DFT-HSE06 run on HPC-bismuth oxide finished: calculated band gap = 2.4 eV; vs experiment: Bi2O3 (α, monoclinic, P21/c): band gap = 2.8 eV
DFT-PBEsol run on Au9CuNi2 (Cmmm, orthorhombic) finished: calculated band gap = 0.0 eV
DFT-r2SCAN run on Zr3Ti3GaBi2 (P-62m, hexagonal) finished: calculated band gap = 0.0 eV
DFT-HSE06 run on MgPd2Ag (Fm-3m, cubic) finished: calculated band gap = 0.0 eV
evGW0@r²SCAN run on Rb3NbO4 (I-42m, tetragonal) finished: calculated band gap = 5.3 eV
DD-r²SCANH run on PtS2 (R-3m), at 8 GPa finished: calculated band gap = 1.3 eV; vs experiment: PtS2 (P-3m1) at ambient pressure: band gap = 0.95 eV (layer-type structure)
DFT-HSE06 run on SrCaAgMg (P21/m) finished: calculated band gap = 0.0 eV
DFT-HSE06 run on Cu4ZnCdSi2S4Se4 (P1, triclinic), [010] axis strained uniaxially by +0.5% finished: calculated band gap = 2.0 eV
DFT-HSE06 run on Sr3Ga2Cu2O5Se2 (I4/mmm, tetragonal), [100] axis strained uniaxially by +1% finished: calculated band gap = 1.0 eV
optB86b-vdW run on pyrite-type lead dioxide finished: calculated band gap = 0.0 eV; vs experiment: PbO2 (β, P42/mnm): optical gap = 1.7 eV
GW (G0W0 from r²SCAN) run on C6H4FNO (P21, monoclinic) finished: calculated band gap = 2.3 eV
WC run on TaZnGa2 (P4/mmm, tetragonal), constrained to the TaZnAl2 lattice finished: calculated band gap = 0.0 eV
r²SCAN+D3(BJ) run on Ta4Se3S5 (R3m, rhombohedral) finished: calculated band gap = 0.0 eV
DFT (LDA) run on Mg2PbCl6 (P-31m), +3% biaxial strain in the (0001) plane, other dimensions held finished: calculated band gap = 3.8 eV
DFT-r2SCAN run on CdZnSSe (P63mc), +1% biaxial strain in the (10-10) plane finished: calculated band gap = 1.6 eV; vs experiment: Cd0.5Zn0.5S0.5Se0.5 (wurtzite, P63mc): band gap = 2.45 eV (film, 300 K, optical transmission)
DFT-HSE06 run on NiZn (Pm-3m, cubic), constrained to the NiNb lattice finished: calculated band gap = 0.0 eV
PBEsol+DMFT run on Co3Mo (P63/mmc, hexagonal), constrained to the Co3Ni lattice finished: calculated band gap = 0.0 eV
r²SCAN-L run on BAl2N2As (P3m1) finished: calculated band gap = 0.8 eV
WC run on AuTaBr6 (R-3) finished: calculated band gap = 0.8 eV
RS-DDH run on Ca2InSbO6 (R3, rhombohedral) finished: calculated band gap = 4.5 eV; vs experiment: Ca2InSbO6 (P21/c): band gap = 4.5 eV (powder, diffuse reflectance)
DFT-r2SCAN run on Y4SeTe5 (C2/m, monoclinic), -1.2% equibiaxial strain in (010) finished: calculated band gap = 0.0 eV
DFT (LDA) run on Ba6SnO8 (Fm-3m), on the lattice of Sr6SnO8 finished: calculated band gap = 1.2 eV
DFT-r2SCAN run on HfSnO4 (Pmn21, orthorhombic), [001] axis strained uniaxially by +3% finished: calculated band gap = 3.0 eV
DFT-HSE06 run on CdPdPtGe2 (I-4m2) finished: calculated band gap = 0.0 eV